DFT results

| Crystal | Symmetry | System | Method | net magnetization [Bohr magnetons per atom] | measured |
|---|---|---|---|---|---|
| Ag$_3$Ni$_4$Co | #99 | (100) in-plane biaxial strain of +1.5% | DFT (r2SCAN) | 0.55 | - |
| CuCoRuTi$_3$ | #139 | (001) in-plane biaxial strain of -0.75% | DFT (r2SCAN) | 0.09 | - |
| PtRhFe | #129 | - | SCAN+rVV10 | 1.18 | - |
| VInCaF$_6$ | #149 | -1% strain applied along the [0001] axis | DFT (r2SCAN) | 0.22 | - |
| EuCu | P63/mmc | - | optPBE-vdW | 3.65 | - |
| CoFeNd$_2$O$_6$ | #123 | pressure: 10 GPa | DFT-PBEsol | 0.95 | - |
| L12 Pt$_3$Cr | - | (110) in-plane biaxial strain of +3% | DFT (r2SCAN) | 0.74 | Pt3Cr (Pm-3m): net moment = 0.63 μB/atom (from the magnetisation, on an annealed alloy) |
| CuCoTi | #129 | - | DFT-PBEsol | 0.16 | - |
| NiPS$_3$ | #12 | +3% strain applied along the [100] axis | DFT (LDA) | 0.00 | - |
| alpha-NiMoO4 | C2/m | +0.8% biaxial strain in the (001) plane | DFT (r2SCAN) | 0.33 | - |
| MnFe5Pd2 | Pmmm | +2% biaxial strain in the (001) plane | DFT-PBEsol | 2.22 | - |
| TlGdSe$_2$ | #166 | - | WC | 1.75 | - |